- UPdAs (space group P63/mmc): the Hubbard-I limit (on PBEsol, with multiplets scaled as the lanthanides' are) f ion's valence in the Hubbard-I limit 3, energy to bring an electron from the filled bands into the f shell, in the Hubbard-I limit 4.3 eV
- EuO (space group #225): the Hubbard-I limit (on PBEsol, with multiplets scaled to measurement) f ion's valence in the Hubbard-I limit 2